{"formula": "(1 1 0)-oriented ordered Ge₀.₅Si₀.₅O₂ surface", "sg": "C222₁", "case": "10.2 Å slab", "xc": "DFT-PBE", "IP [eV]": 8.4}
{"formula": "WS2", "sg": "P63/mmc", "case": "sheet, 1 layer", "lab value": "WS2 (R3m): ionisation energy = 5.74 eV (film, 1 layer)", "xc": "DFT-PBEsol", "IP [eV]": 5.7}
{"formula": "ordered Hf₀.₅Ti₀.₅SSe", "sg": "Pm", "case": "two-dimensional (2D) nanosheet, 1L", "xc": "RPBE", "IP [eV]": 5.3}
{"formula": "chalcopyrite MgSiN2", "sg": "I-42d", "case": "(110) surface, 4.9 Å film", "xc": "DFT-PBEsol", "IP [eV]": 5.1}
{"formula": "WO2", "case": "sheet", "xc": "DFT-PBEsol", "IP [eV]": 6.4}
{"formula": "InS", "case": "two-dimensional (2D) nanosheet", "xc": "DFT-HSE06", "IP [eV]": 6.2}
{"formula": "wurtzite CdTe", "sg": "P63mc", "case": "(10-10) surface, 8.1 Å film", "lab value": "CdTe (phase not stated): ionisation energy = 5.78 eV (photothreshold)", "xc": "DFT-PBE", "IP [eV]": 5.3}
{"formula": "(1 1 0)-oriented zinc-blende Sn₀.₅Ge₀.₅ surface", "case": "H-terminated 11.0 Å slab", "xc": "DFT-r2SCAN", "IP [eV]": 4.6}
{"formula": "ZrSnS₄", "sg": "P2/m", "case": "two-dimensional (2D) nanosheet, 3 layers thick", "xc": "r2SCAN+D3(BJ)", "IP [eV]": 6.9}
{"formula": "(0 1 0)-oriented Lu₂YN₃ surface", "sg": "Immm", "case": "9.6 Å slab", "xc": "DFT-HSE06", "IP [eV]": 3.7}
{"formula": "(1 1 1)-oriented cubic Mg₂Ge surface", "case": "11.1 Å slab", "xc": "HSE06@PBE", "IP [eV]": 3.5}
{"formula": "(112̄0)-oriented ordered AlP₀.₅As₀.₅ surface", "sg": "R3m", "case": "3.9 Å slab", "xc": "HSE06@PBE", "IP [eV]": 6.3}
{"formula": "ferroelectric LiNbO3", "sg": "R3c", "case": "(11-20) surface, 7.8 Å film", "xc": "DFT-PBE", "IP [eV]": 7.2}
{"formula": "(1 1 0)-oriented Pb₃S₂Se surface", "sg": "I4/mmm", "case": "9.0 Å slab", "xc": "DFT-PBEsol", "IP [eV]": 4.4}
{"formula": "(112̄0)-oriented ordered Mg₀.₈Cd₀.₂S surface", "sg": "R3m", "case": "6.1 Å slab", "xc": "DFT-PBE", "IP [eV]": 6.0}
{"formula": "ordered SnS₁.₇₅Se₀.₂₅", "sg": "Pm", "case": "two-dimensional (2D) nanosheet, 2 layers thick", "xc": "optB88-vdW", "remark": "doubtful", "IP [eV]": 6.7}
{"formula": "WSSe", "sg": "P3̄m1", "case": "two-dimensional (2D) nanosheet, 2 layers thick", "xc": "DFT-PBE", "IP [eV]": 4.4}
{"formula": "Lu₂O₃", "case": "(0001)-cut slab, ≈12 Å thick, O → S substitution at the outermost O sites", "xc": "WC", "IP [eV]": 7.2}
{"formula": "(112̄0)-oriented GaAlO₃ surface", "sg": "R3c", "case": "7.3 Å slab", "xc": "DFT-PBEsol", "IP [eV]": 7.1}
{"formula": "(1 1 0)-oriented cubic LaOF surface", "sg": "F4̄3m", "case": "6.1 Å slab", "xc": "DFT-PBE", "IP [eV]": 4.5}
{"formula": "(1 0 0)-oriented ThOSe surface", "sg": "P4/nmm", "case": "10.0 Å slab", "xc": "DFT-HSE06", "IP [eV]": 4.8}
{"formula": "(0 0 1)-oriented pyrite-type OsS₂ surface", "sg": "Pa3̄", "case": "11.3 Å slab", "xc": "DFT-HSE06", "IP [eV]": 5.5}
{"formula": "RbPb2AsBr2", "sg": "P-6m2", "case": "(11-20) surface, 4.3 Å film", "xc": "HSEsol", "IP [eV]": 4.8}
{"formula": "ZnS", "case": "(101̄0)-cut slab, ≈13 Å thick, S → Te substitution at the outermost S sites", "xc": "DFT-r2SCAN", "IP [eV]": 4.7}
{"formula": "ZnO", "case": "(10-10) film, about 11 Å thick, with Mg for the outermost Zn", "xc": "HSE06@PBE", "IP [eV]": 6.6}
{"formula": "(112̄0)-oriented ordered K₀.₅Na₀.₅I surface", "sg": "R3̄m", "case": "7.1 Å slab", "xc": "HSEsol", "IP [eV]": 6.0}
{"formula": "GeC5", "sg": "P3m1", "case": "(11-20) surface, 5.5 Å film", "xc": "rev-vdW-DF2", "IP [eV]": 5.1}
{"formula": "CdBiO₂Cl", "case": "two-dimensional (2D) nanosheet", "xc": "DFT-PBEsol", "IP [eV]": 6.8}
{"formula": "(0 1 0)-oriented ordered HgSe₀.₂Te₀.₈ surface", "sg": "Cm", "case": "9.1 Å slab", "xc": "HSEsol", "IP [eV]": 5.5}
{"formula": "(0 0 1)-oriented Sc₂AlN₃ surface", "sg": "Immm", "case": "18.5 Å slab", "xc": "DFT (LDA)", "IP [eV]": 3.7}
{"formula": "(0 0 1)-oriented rock-salt PbTe surface", "sg": "Fm3̄m", "case": "12.9 Å slab", "lab value": "PbTe (Fm-3m): ionisation energy = 5 eV (sum of gap and electron affinity)", "xc": "vdW-DF-cx", "IP [eV]": 4.7}
{"formula": "PbSO3", "sg": "P21/m", "case": "(010) surface, 5.3 Å film", "xc": "DFT-PBEsol", "IP [eV]": 6.2}